Simulation summary

ordered Ge0.5Si0.5O2 (space group Imm2, No. 44) / r2SCAN / V/N: 18.8 Å³ per atom
ordered Si0.125Ge0.875 (space group P3m1, No. 156) / PET-MAD-S 1.6 (machine-learned potential) / V/N: 22.6 Å³ per atom
Ru3IrO8 (space group P2/m, No. 10) / GFN1-xTB (tight binding) / V/N: 10.8 Å³ per atom
ordered CdS0.5Se0.5 (space group Pmmn, No. 59), P = 1.5 GPa / rVV10 / V/N: 22.1 Å³ per atom
Li2Si2O5 (space group Ccc2, No. 37) / SevenNet-l3i5 (machine-learned potential) / V/N: 11.8 Å³ per atom [expt.: volume = 11.23 Å³/atom (293 K, diffraction)]
ordered Si0.5Ge0.5 (space group Cm, No. 8), under biaxial strain of +3.6% in the (001) plane / GFN1-xTB (tight binding) / V/N: 24.1 Å³ per atom
RuNiTi2 (space group P4/mmm, No. 123) / RPBE / V/N: 14.5 Å³ per atom
Ni3Al5 (space group P4/mmm, No. 123) / PBEsol / V/N: 12.7 Å³ per atom
HfMo2N3 (space group P-6m2, No. 187) / PET-OMat-S (machine-learned potential) / V/N: 10.7 Å³ per atom
Pb2TiSnO6 (space group Pmm2, No. 25) / PBE / V/N: 13.8 Å³ per atom
InGaNAs (space group P3m1, No. 156), under uniaxial strain of +2.4% in the [0001] direction / PET-OMAD-S (machine-learned potential) / V/N: 19.1 Å³ per atom
Mn2FePtZn4 (space group Pmmm, No. 47), under uniaxial strain of +2% in the [100] direction / PBEsol / V/N: 13.1 Å³ per atom